Calculated properties

| Crystal | Symmetry | System | Functional | Remark | Result | experimental value |
|---|---|---|---|---|---|---|
| hexagonal LaCuSb | P63/mmc, No. 194 | - | GGA-PBEsol | - | density of states within about 0.4 eV of the Fermi level 0.243 states/eV per atom | - |
| cubic BiTe | F-43m, No. 216 | - | GGA-PBEsol | - | formation energy 0.27 eV/atom | BiTe (P-3m1): formation enthalpy = -34 kJ/mol, or -0.1762 eV/atom (298 K, EMF of concentration cells) |
| trigonal MgGeTeO6 | P312, No. 149 | on the lattice of CdGeTeO6 | r2SCAN meta-GGA | - | shear modulus (Hill average) 47.97 GPa; Young's modulus (Hill average) 119.9 GPa; elastic constant C11 254.4 GPa; elastic constant C12 92.65 GPa; elastic constant C13 10.12 GPa | - |
| tetragonal Na2MgSnS4 | I-42m, No. 121 | - | GGA-PBEsol | - | volume 21.2 Å³/atom | - |
| trigonal Ba3MnSb2O6 | P-3m1, No. 164 | at 3 GPa | HSE06 hybrid DFT | - | calculated band gap 0.00 eV | - |
| cubic AgPd2Zn | Fm-3m, No. 225 | - | GGA-PBEsol | - | density of states within about 0.2 eV of the Fermi level 0.202 states/eV per atom | - |
| cubic UAu4Al | F-43m, No. 216 | - | GGA-PBEsol | - | density 15.11 g/cm³; mean distance to the nearest neighbour 2.889 Å; lattice constant a 7.736 Å; mean distance from the Au site to its 6 nearest neighbours 2.735 Å | - |
| orthorhombic ordered Mg0.4Zn0.6O | Imm2, No. 44 | -1.5% biaxial strain in the (001) plane | r2SCAN meta-GGA | doubtful | hole mass (harmonic mean over directions) 0.922 m_e | - |
| orthorhombic Pt4NiAl2Ru3 | Amm2, No. 38 | - | HISS | - | density of states within about 0.2 eV of the Fermi level 0.487 states/eV per atom | - |
| tetragonal Ti4RuRh | P4/mmm, No. 123 | - | WC | - | formation energy -0.60 eV/atom | - |
| tetragonal Al3PAs2 | I-4m2, No. 119 | - | SevenNet-0+D3(BJ) (machine-learned potential) | - | formation energy -0.48 eV/atom | - |
| TaIr7 | Fm-3m | - | GFN1-xTB (tight binding) | - | volume 14.7 Å³/atom | - |
| tetragonal Cu3Co4Si | I4/mmm, No. 139 | - | PET-OMat-S (machine-learned potential) | - | elastic constant C44 133.0 GPa; Poisson's ratio (Hill average) 0.341; longitudinal speed of sound in a polycrystal 5.535 km/s; transverse speed of sound in a polycrystal 2.718 km/s; elastic Debye temperature 407.9 K | - |
| Rh2CoIn | I4/mmm | - | GGA-PBEsol | - | density of states within about 0.2 eV of the Fermi level 1.414 states/eV per atom; mean Fermi velocity 2.243 10⁵ m/s; spin polarisation near the Fermi level -57.18 %; shear modulus (Hill average) 51.55 GPa; Young's modulus (Hill average) 142.3 GPa; elastic constant C11 228.9 GPa | - |
| rhombohedral Pt2RuAl4 | R3m, No. 160 | on the lattice of Ni2RuAl4 | GGA-PBEsol | doubtful: the average over energy may be far from the value at the Fermi level itself, and can even change the other way | density of states within about 0.2 eV of the Fermi level 0.548 states/eV per atom | - |
| tetragonal FePt2Ni | P4/mmm, No. 123 | +0.75% biaxial strain in the (001) plane | r2SCAN meta-GGA | - | density of states within about 0.2 eV of the Fermi level 0.578 states/eV per atom; mean Fermi velocity 4.332 10⁵ m/s; spin polarisation near the Fermi level -54.52 %; largest spin moment on one atom 3.503 μB; energy relative to the unstrained cell 1.342 meV/atom; mean in-plane stress, positive in tension 2.195 GPa | - |
| monoclinic ZrV3O8 | Cm, No. 8 | - | GGA-PBEsol | - | density of states within about 0.4 eV of the Fermi level 0.364 states/eV per atom; spin polarisation near the Fermi level 89.87 %; largest spin moment on one atom 1.271 μB | - |
| tetragonal ordered Rb0.5K0.5HI2 | I422, No. 97 | I422 order with 33% unlike pairs | HSE06 hybrid DFT | - | calculated band gap 4.70 eV | - |
| tetragonal In2GeTe4 | I-4m2, No. 119 | - | GGA-PBEsol | - | formation energy -0.11 eV/atom | - |
| Rh6Cu3AlIn2 | C2/m | - | GGA-PBEsol | - | density of states within about 0.4 eV of the Fermi level 0.913 states/eV per atom; shear modulus (Hill average) 67.56 GPa; Young's modulus (Hill average) 182.1 GPa; Poisson's ratio (Hill average) 0.348; longitudinal speed of sound in a polycrystal 5.226 km/s; transverse speed of sound in a polycrystal 2.526 km/s | - |
| C30H18 | C2/c | at 6 GPa | AK13 | - | calculated smallest direct gap 1.102 eV | - |
| tetragonal Ti2AuAl | I4/mmm, No. 139 | - | LAK | - | volume 16.7 Å³/atom | - |
| monoclinic ordered SnS0.5Se0.125Te0.375 | C2/m, No. 12 | +2% uniaxial strain along [001] | r2SCAN meta-GGA | - | lattice constant a 14.04 Å; lattice constant b 4.260 Å; lattice constant c 15.16 Å; density 5.741 g/cm³; mean distance to the nearest neighbour 2.919 Å; shortest distance from S to its first shell of neighbours 2.851 Å | - |
| tetragonal Pu2Rh2In | P4/mbm, No. 127 | - | HSE06 hybrid DFT | - | calculated band gap 0.00 eV | - |
| monoclinic Hf4Mn2Fe3Co3 | C2/m, No. 12 | - | GGA-PBEsol | - | Poisson's ratio (Hill average) 0.302; longitudinal speed of sound in a polycrystal 4.750 km/s; transverse speed of sound in a polycrystal 2.528 km/s; elastic Debye temperature 354.6 K | - |
| ZrTaSnSe6 | Cm | - | r²SCAN+rVV10 | - | volume 25.0 Å³/atom | - |
| RbTlAg2Te2 | P-3m1 | - | PET-MAD-S 1.6 (machine-learned potential) | - | lowest optical phonon at the zone centre (negative if imaginary) 39.85 cm⁻¹ | - |
| cubic MgZr3C | Pm-3m, No. 221 | - | WC | - | density of states within about 0.2 eV of the Fermi level 0.555 states/eV per atom | - |
| CsCl-type CsBr | - | -0.8% biaxial strain in the (110) plane | PET-OMAD-S (machine-learned potential) | - | volume 37.7 Å³/atom | - |
| tetragonal Mg5Zr3 | I4/mmm, No. 139 | -4.5% biaxial strain in the (001) plane, other dimensions held | MS-PBEl | - | density of states within about 0.2 eV of the Fermi level 0.873 states/eV per atom; energy relative to the unstrained cell 38.53 meV/atom; mean in-plane stress, positive in tension -6.745 GPa | - |
| hexagonal Y3Rh2CuIn3 | P-62m, No. 189 | - | PET-OMAD-S (machine-learned potential) | - | elastic constant C44 52.29 GPa; Poisson's ratio (Hill average) 0.326; longitudinal speed of sound in a polycrystal 4.223 km/s; transverse speed of sound in a polycrystal 2.146 km/s; elastic Debye temperature 262.3 K | - |
| rhombohedral Li2SiTeO6 | R3, No. 146 | - | HSE06+BSE | - | binding energy of the lowest direct exciton 1.661 eV; energy of the lowest bright exciton 4.578 eV; refractive index at 589 nm with excitons 1.852 | - |